{"formula": "O4V3", "sg": "P1", "xc": "r2SCAN+U", "volume [Å³/atom]": 10.6}
{"formula": "AlGa2Ni2", "sg": "P-3m1", "xc": "DFT (r2SCAN)", "volume [Å³/atom]": 13.5}
{"formula": "O2Sr", "sg": "Immm", "xc": "DFT (r2SCAN)", "volume [Å³/atom]": 15.2, "experiment": "O2Sr (I4/mmm): volume = 13.76 Å³/atom (diffraction)"}
{"formula": "Ag21BCu3O32Si7", "sg": "R3", "xc": "DFT (r2SCAN)", "volume [Å³/atom]": 12.6}